DFT results

1T-zirconium disulphide (space group P$\bar{3}$m1, no. 164); revPBE+D3 (remark: of the electrons alone, at long wavelengths); RI 3.27; refractive index anisotropy (Δn) 0.781 [experiment: refractive index 3.14 (at 589 nm, middle principal value)]
chalcostibite copper antimony disulphide; revPBE (remark: of the electrons alone, at long wavelengths); RI 3.66; refractive index anisotropy (Δn) 0.264
cubic barium zirconium oxide (space group Pm$\bar{3}$m, no. 221); DFT-HSE06 (remark: of the electrons alone, at long wavelengths); RI 2.06; refractive index anisotropy (Δn) 0.000
Ba3Sr2Ti5O15 (space group C2/m), on the r2SCAN+D4 structure; DFT-r2SCAN (remark: of the electrons alone, at long wavelengths); RI 2.42; refractive index anisotropy (Δn) 0.00263 [experiment: Ba0.6Sr0.4TiO3 (alloy, Pm-3m): refractive index 2.2 (film, at 790 nm)]
NaCl-type barium monosulfide, on the r2SCAN+rVV10 structure; DFT-HSE06 (remark: on the structure from r²SCAN+rVV10, of the electrons alone, at long wavelengths); RI 2.07; refractive index anisotropy (Δn) 0.000 [experiment: refractive index 2.155 (B1, rock salt, at 589 nm)]
triclinic ZnMoO$_{4}$ (zinc molybdenum oxide) (space group P$\bar{1}$, no. 2); RPBE (remark: it relaxed far from the starting structure; of the electrons alone, at long wavelengths); RI 1.86; refractive index anisotropy (Δn) 0.0930
hübnerite (manganese tungsten oxide); RPBE (remark: of the electrons alone, at long wavelengths); RI 2.54; refractive index anisotropy (Δn) 0.313 [experiment: refractive index 2.22 (huebnerite, at 589 nm), size of the birefringence 0.13 (hübnerite, single crystal, at 589 nm)]
alpha-diantimony tritelluride; RPBE (remark: it relaxed far from the starting structure; of the electrons alone, at long wavelengths); RI 4.41; refractive index anisotropy (Δn) 3.13 [experiment: refractive index 9 (trigonal)]
B1 barium monoselenide; r²SCAN+rVV10 (remark: of the electrons alone, at long wavelengths); RI 2.20; refractive index anisotropy (Δn) 0.000 [experiment: refractive index 2.268 (B1, at 589 nm)]
orthorhombic KVO$_{3}$ (potassium vanadium trioxide) (space group Pbcm, no. 57); PBE+D3 (remark: of the electrons alone, at long wavelengths); RI 1.82; refractive index anisotropy (Δn) 0.156 [experiment: refractive index 1.842 (at 589 nm, middle principal value), size of the birefringence 0.142]
antifluorite dimagnesium silicide, on the r2SCAN structure; r²SCAN with independent particles and HSE06's gap, at 589 nm; RI 4.72; refractive index anisotropy (Δn) 0.000 [experiment: refractive index 3.65]
alpha-cuprous azide, on the r2SCAN structure; DFT-HSE06 (remark: on the structure from r²SCAN, of the electrons alone, at long wavelengths); RI 2.11; refractive index anisotropy (Δn) 0.795
monoclinic CaCuP$_{2}$O$_{7}$ (space group P2$_{1}$/c, no. 14); HSE06+D3 (remark: of the electrons alone, at long wavelengths); RI 1.69; refractive index anisotropy (Δn) 0.0580
tetragonal PbO (plumbous oxide) (space group P4/nmm, no. 129); RPBE (remark: it relaxed far from the starting structure; of the electrons alone, at long wavelengths); RI 1.90; refractive index anisotropy (Δn) 0.368 [experiment: refractive index 2.665 (litharge), size of the birefringence 0.13 (litharge, at 671 nm, ordinary minus extraordinary index, Li light)]
orthorhombic caesium lead bromide; DFT (LDA) (remark: it relaxed far from the starting structure; of the electrons alone, at long wavelengths); RI 2.20; refractive index anisotropy (Δn) 0.112
Ho-211 (BaHo$_{2}$CuO$_{5}$), on the r2SCAN structure; PBEsol+U (remark: on the structure from r²SCAN, of the electrons alone, at long wavelengths); RI 2.28; refractive index anisotropy (Δn) 0.171
corundum-type Co$_{4}$Nb$_{2}$O$_{9}$, on the r2SCAN+rVV10 structure; PBEsol+U (remark: on the structure from r²SCAN+rVV10, of the electrons alone, at long wavelengths); RI 2.51; refractive index anisotropy (Δn) 0.112
orthorhombic Na$_{2}$W$_{2}$O$_{7}$ (disodium ditungstate) (space group Cmce, no. 64); HSE06+D3 (remark: D3 may have made this false; of the electrons alone, at long wavelengths); RI 1.73; refractive index anisotropy (Δn) 0.164
cubic LiI (lithium iodide) (space group Fm$\bar{3}$m, no. 225), on the r2SCAN+rVV10 structure; r²SCAN+rVV10 with independent particles and G0W0's gap, at 589 nm; RI 1.97; refractive index anisotropy (Δn) 0.000 [experiment: refractive index 1.955 (at 589.3 nm)]
rock-salt silver monochloride (space group Fm$\bar{3}$m, no. 225); DFT-r2SCAN (remark: of the electrons alone, at long wavelengths); RI 2.13; refractive index anisotropy (Δn) 0.000 [experiment: refractive index 2.071 (at 589.3 nm)]
chalcopyrite zinc silicon diphosphide; DFT-HSE06 (remark: of the electrons alone, at long wavelengths); RI 2.98; refractive index anisotropy (Δn) 0.00664 [experiment: refractive index 3.31 (at 600 nm, in the basal plane, 300 K), size of the birefringence 0.0065 (at 2066 nm, 77 K)]
rock-salt nickelous oxide; B3LYP (remark: of the electrons alone, at long wavelengths); RI 2.36; refractive index anisotropy (Δn) 0.000 [experiment: refractive index 2.37 (293 K), size of the birefringence 0.003 (at 590 nm, thin layer, single antiferromagnetic domain below Néel temperature, optic axis [111], approximate)]
orthorhombic CoNb$_{2}$O$_{6}$ (cobalt(II) niobate) (space group Pbcn, no. 60), on the r2SCAN structure; DFT-HSE06 (remark: on the structure from r²SCAN, of the electrons alone, at long wavelengths); RI 2.24; refractive index anisotropy (Δn) 0.121
orthorhombic BaEr$_{2}$ZnO$_{5}$ (space group Pnma, no. 62); RPBE (remark: of the electrons alone, at long wavelengths); RI 2.11; refractive index anisotropy (Δn) 0.0206